Calculated properties

| Crystal | Symmetry | System | Theory | Result | experimental value |
|---|---|---|---|---|---|
| monoclinic InZnCsP2 | No. 12 | - | BEEF-vdW | computed electronic band gap 0.92 eV | - |
| AgInSe2 | R3m | - | HSE06 | computed electronic band gap 0.00 eV | AgInSe2 (chalcopyrite, I-42d): band gap 1.24 eV |
| tetragonal ordered Si0.5Ge0.5 | No. 91 | (001) face, 4.2 Å film, hydrogen-capped | HSE06 | ionization energy 6.02 eV | - |
| monoclinic ReTcLa2Na4N8 | No. 5 | - | PET-OMat-S (machine-learned potential) | average volume per atom 17.8 Å³ per atom | - |
| Hf2Zr3Sb3 | P63/mcm | Ti substituting for Hf, 1 in 8 | r2SCAN | DOS within ~0.4 eV of EF 0.794 states/eV per atom | - |
| tetragonal calcium titanate | No. 140 | - | HSE06 | a-axis lattice constant 5.362 Å; c-axis lattice parameter 7.754 Å; theoretical density 4.051 g cm⁻³; average nearest-neighbor distance 2.039 Å; avg. distance from Ca to its 8 NNs 2.558 Å | a = 5.498, c = 7.783 Å (298 K, diffraction); CaTiO3 (perovskite, Pnma): density 4 g/cm³ (specific gravity) |
| tetragonal ZnLa8 | No. 139 | (110) face, 22.6 Å film | HSE06 | work function Φ 2.85 eV | - |
| Ti3MgO6 | - | thin (11-20)-oriented layer, about 8 Å thick (on the ordered crystal's own axes), with Se for the outermost O | r2SCAN | electron affinity 4.94 eV | - |